Formula & Space group & System & expt. & Method & Remark & Result \\
\hline
W4CuAgGa2 & Pm & -1.5% biaxial strain in the (001) plane & - & r2SCAN & - & largest Ga–ligand distance in the first coordination shell 3.132 Å; strain along the (001) plane normal 1.436 % \\
CoPd3Ni4 & I4/mmm & - & - & EAM (force field) & - & wavenumber of the lowest-lying optical phonon at the Brillouin zone centre (negative if imaginary) 104.5 1/cm \\
Cd2Zn3SSe4 & R3m, rhombohedral & - & - & PBEsol & - & hole effective mass mh* harmonically averaged over directions 0.268 m_0 \\
Ag3LaGa2O6 & C2/m, monoclinic & under uniaxial strain of -2% in the [100] direction & - & r2SCANh+SOC & - & computed band gap 2.1 eV \\
YHBrI & P-3m1 & - & - & LDA & - & average volume per atom 23 A^3/atom \\
MgHg5Te6 & P3m1, trigonal & - & - & HSE06 & - & computed direct gap Eg,dir 0.252 eV \\
AuCu2Li & I-4m2, tetragonal & (110) in-plane biaxial strain of +2.4% & - & PET-OMAD-S (machine-learned potential) & - & average volume per atom 13 A^3/atom \\
Nb2W5 & R-3m, rhombohedral & - & - & TPSS & doubtful: it includes the strain energy of another functional's geometry & ΔHf 0.0 eV per atom \\
SrZn2Sb2 & P-3m1, trigonal & under uniaxial strain of -1.2% in the [1-100] direction & - & rev-vdW-DF2 & - & DOS near EF (about ±0.2 eV) 0.040 states/eV per atom \\
D022 VPt3 & I4/mmm, tetragonal & - & volume 14.58 Å³/atom (diffraction) & MACE-MPA-0 (machine-learned potential) & - & average volume per atom 15 A^3/atom \\
ordered CdSe0.125Te0.875 & Pmm2, orthorhombic & - & - & PBEsol & without LO-TO splitting & highest phonon wavenumber at q = 0 (without LO–TO splitting) 170 1/cm \\
FrCsAu6Se4 & C2/m, monoclinic & - & - & PBEsol & - & hole effective mass mh* harmonically averaged over directions 0.432 m_0 \\